First-principles data

We ran DD-RSH-CAM on CsKPbF6 [P3m1] (-2% biaxial strain in the (0001) plane) and found that its calculated minimum direct band gap is 9.166 eV. When Al2B3N5 [Imm2] (+1% biaxial strain in the (001) plane) is calculated with B1WC, the calculated minimum direct band gap is 4.443 eV. We ran r²SCAN on InGaSe2I2 [Cm] (+1.5% biaxial strain in the (010) plane) and found that its calculated minimum direct band gap is 1.509 eV. We ran DD-r2SCANH on wolframite-type magnesium wolframate (+1.6% (001) biaxial strain, out-of-plane dimension fixed) and found that its calculated minimum direct band gap is 5.917 eV. When unstrained MgWO4 (wolframite, monoclinic, P2/c) is measured, the band gap is 4.06 eV. When orthorhombic LiO2Cl [Cmcm] is calculated with HSE06+D3, the calculated minimum direct band gap is 5.293 eV. We ran HLE17 on rhombohedral ZnGeN2 (zinc germanium dinitride) [R-3m] and found that its calculated minimum direct band gap is 1.681 eV. Experiment gives ZnGeN2 (beta-NaFeO2-type orthorhombic, Pna21) a band gap of 3.4 eV (powder, UV-vis diffuse reflectance). When orthorhombic InGaAlP3 [Cmc2_1] is calculated with HSE, the calculated minimum direct band gap is 2.098 eV. We ran evGW0@r2SCAN on MgSiO3 [R32] (at 6 GPa) and found that its calculated minimum direct band gap is 9.227 eV. As measured, MgSiO3 (enstatite, Pbca) at ambient pressure has a band gap of 8.8 eV (300 K, normal-incidence specular reflectance). We ran DD-r2SCANH on orthorhombic MgSiPSb [I2_12_12_1] and found that its calculated minimum direct band gap is 1.512 eV. We ran B1WC on rhombohedral Ga2O3 (gallium sesquioxide) [R-3] (at a pressure of 3 GPa) and found that its calculated minimum direct band gap is 4.718 eV. Experiment gives Ga2O3 (β, C2/m) at ambient pressure a smallest direct gap of 4.9 eV (ARPES). When monoclinic CsCaInBr2Cl4 [C2] is calculated with HSE, the calculated minimum direct band gap is 4.696 eV. When monoclinic Li4AgAu3O4 [C2/m] is calculated with RS-DDH, the calculated minimum direct band gap is 1.907 eV.